Simulation summary

Mg2NF [I41/amd], at 5 GPa | r2SCAN | volume 10.4 Å³ per atom [measured: Mg2NF (I41/amd) at ambient pressure: volume = 11.00 Å³/atom (diffraction)]
hexagonal Al3 Rh1 [P6₃/mmc, hexagonal] | PBEsol | elastic constant C33 312.9 GPa | elastic constant C44 52.83 GPa | Poisson's ratio (Hill average) 0.328 | longitudinal speed of sound in a polycrystal 6.591 km/s | transverse speed of sound in a polycrystal 3.337 km/s | elastic Debye temperature 450.4 K
tetragonal Ca2 F2 Fe1 O2 [I4/mmm, tetragonal] | r²SCAN-L | density of states within about 0.2 eV of the Fermi level 0.314 states/eV per atom | spin polarisation near the Fermi level -76.82 % | largest spin moment on one atom 2.953 μB
Cs2NaLiMn2Te4 [C222] | r²SCAN+rVV10 (remark: not the ground state) | volume 33.4 Å³ per atom
triclinic Cu1 Mo2 O8 Y1 [P1̄, triclinic] | MACE-MPA-0 (machine-learned potential) | lowest optical phonon at the zone centre (negative if imaginary) 49.24 cm⁻¹
cubic ordered MgZn₀.₂₅Cd₀.₇₅In [P4̄3m, cubic] | HSE06 | energy of formation -0.03 eV per atom
tetragonal Nb2 Sb1 Ti1 [P4₂/mmc, tetragonal] | HSE06 | calculated band gap 0.00 eV
ScAgSe2 [P-3m1] | r2SCAN | energy of formation -1.29 eV per atom
YAuSO [Cm] | r2SCAN | highest zone-centre vibration of the computed cell 539.7 cm⁻¹
orthorhombic Ag1 Rh2 Zn3 [Cmmm, orthorhombic] | BEEF-vdW | calculated band gap 0.00 eV
SrAg2Se2 [P-3m1] | r2SCAN (remark: without LO-TO splitting) | top optical phonon 165 cm⁻¹
tetragonal ordered Cd₀.₅Zn₀.₅SiAs₂ [I4̄, tetragonal] | PBE0 | volume 22.8 Å³ per atom